{"formula": "Sc2InAlN4", "sg": "P4/mmm", "case": "-1.5% uniaxial strain along [001]", "xc": "PBEsol", "calculated direct band gap [eV]": 0.770}
{"formula": "Pb8SSe4Te3", "sg": "Pm", "xc": "rev-vdW-DF2", "calculated direct band gap [eV]": 0.325}
{"formula": "Pb2SnTiO6", "sg": "P4mm", "xc": "PBE0", "calculated direct band gap [eV]": 4.218}
{"formula": "TiO2", "sg": "Pca21", "case": "at 7.5 GPa", "xc": "PBEsol", "calculated direct band gap [eV]": 2.252, "experiment": "TiO2 (anatase, I41/amd) at ambient pressure: smallest direct gap = 3.5 eV"}
{"formula": "GeSe", "case": "atomically thin sheet, biaxially strained in plane by +1.5%", "xc": "LDA", "calculated direct band gap [eV]": 0.972}
{"formula": "HfSe2", "sg": "P42/nmc", "xc": "PBE+D3(BJ)", "remark": "doubtful: the gap is so narrow that the bands may be crossed or inverted", "calculated direct band gap [eV]": 0.185, "experiment": "HfSe2 (1T, P-3m1): smallest direct gap = 2.02 eV (reflectivity)"}
{"formula": "Zr3GeSi2N8", "sg": "Pm", "xc": "HSE06@PBE", "calculated direct band gap [eV]": 3.057}
{"formula": "ZrPtS4", "sg": "P2/m", "case": "-4.5% (100) biaxial strain", "xc": "LDA (VWN)", "calculated direct band gap [eV]": 0.474}